Computed values

DFT-PBEsol gives VPd₂ in No. 71 a unit-cell parameter a of 2.700 Å, a length of lattice vector b of 3.760 Å, a c lattice constant of 8.186 Å, a calculated density of 10.54 g/cm3, an average nearest-neighbour interatomic distance of 2.663 Å and a shortest interatomic distance of 2.659 Å. In experiments on it, a = 2.75, b = 3.751, c = 8.25 Å (diffraction, on the paper's own axes).